Compound & Space group & Case & Functional & Ionization potential [eV] & expt. \\
\hline
lonsdaleite germanium(11-20) surface & - & H-terminated 6.0 Å slab & PBE & 4.91 & - \\
ordered Cd$_{0.5}$Zn$_{0.5}$O(11-20) surface & No. 160 & thickness t = 5.1 Å & PBE & 5.68 & - \\
lead tetrafluoride & No. 139 & atomically thin sheet, layer count 2 & r2SCAN+D3(BJ) & 11.20 & - \\
lithium indium oxide(11-20) surface & No. 166 & thickness t = 6.4 Å & r2SCAN & 5.77 & - \\
monoclinic lithium sulphate(001) surface & - & thickness t = 7.9 Å & LDA & 7.21 & - \\
hafnia & - & (010)-oriented slab, film thickness ~8 Å & HSE06@PBE & 4.91 & - \\
cesium hexaiodostannate double perovskite(111) surface & - & thickness t = 7.0 Å & r2SCAN & 6.06 & Cs2SnI6 (Fm-3m): ionisation energy = 5.94 eV (powder, 300 K, UPS) \\
aluminium tantalate(010) surface & No. 15 & thickness t = 10.0 Å & PBEsol & 7.02 & - \\
Al$_{3}$P$_{2}$As(010) surface & No. 44 & thickness t = 11.8 Å & PBE0@PBE & 6.31 & - \\
Ga$_{3}$AlP$_{2}$As$_{2}$(010) surface & No. 8 & thickness t = 3.9 Å & HSE06@PBE & 5.92 & - \\
Sr2TiSnO6 & P4/mbm & (100) surface, 5.7 Å film & optB88-vdW & 5.42 & - \\
Y2O3 & R-3c & (0001) surface, 5.1 Å film & PBE & 3.35 & - \\